First-principles data

crystal, symmetry, case, lab value, functional, remark, result
orthorhombic Zr2Ni2In, Cmmm, "(110) facet, 11.3 Å thick layer", -, r²SCAN+rVV10, -, surface energy 2.27 J/m2
tetragonal BeCu2I4, I-42m, -, -, DFT-r2SCAN, -, hole mass (harmonic mean over directions) 0.738 m_e
monoclinic AgSn2As3, Cc, -, -, DFT-PBEsol, -, energy of formation 0.02 eV/atom
tetragonal Y4ScP5, I4/m, "neutral P self-interstitial (P(i)), simulation box of 30 atoms", -, SCAN+rVV10, -, density of states within about 0.4 eV of the Fermi level 0.155 states/eV per atom
Sr2Pd4PSb3, P-4m2, "Cd substituting for Sb (4-fold site), 1 in 12", -, r²SCAN+SOC, -, density of states within about 0.4 eV of the Fermi level 0.467 states/eV per atom
Ba3LaAu4, P4/mmm, "neutral Au-on-La antisite, 32-atom cell", -, DFT-r2SCAN, -, mean outward shift of the defect site's first shell of neighbours 0.068 Å; largest shift of a host atom 0.489 Å
monoclinic WMoSe2Te2, C2/m, -, -, r²SCAN+D3(BJ), doubtful, mean electron mass 0.58 m_e
monoclinic VNbO4, C2/m, -, -, DFT-r2SCAN, -, largest spin moment on one atom 1.542 μB
tetragonal Ag8As, I4/mmm, "(100) facet, 8.7 Å thick layer", -, DFT (LDA), doubtful, work function 4.60 eV
rhombohedral MgAl10O16, R3m, "H replacing O (H(O)) (site 1 of 8), 1 of 16 replaced", -, DFT-PBEsol, -, net spin moment of the cell 0.999 μB; largest spin moment on one atom 0.192 μB
monoclinic GdMnSb2O8, P2, -, -, HISS, -, volume 11.9 Å³/atom
monoclinic TiSn3S3Se5, Pm, "2D slab, layer count 2", -, HSE06+D3, doubtful, electron affinity 5.81 eV
monoclinic Sc8Ru2Al, Cm, "Zr replacing Sc (Zr(Sc)) (5-fold site), 1 of 24 replaced", -, rev-vdW-DF2, -, density of states within about 0.4 eV of the Fermi level 0.920 states/eV per atom
Th3P4-type La3Se4, -, -, a = 9.06 Å (diffraction), DFT-r2SCAN, -, lattice constant a 9.105 Å
CoGa4Al, I4/mcm, "neutral Al-on-Ga antisite, 24-atom cell", -, DFT (LDA), -, density of states within about 0.4 eV of the Fermi level 0.389 states/eV per atom
monoclinic NaBiHf2O6, C2/m, "Nb replacing Hf (Nb(Hf)), 1 of 6 replaced", -, DFT-r2SCAN, -, net spin moment of the cell 1 μB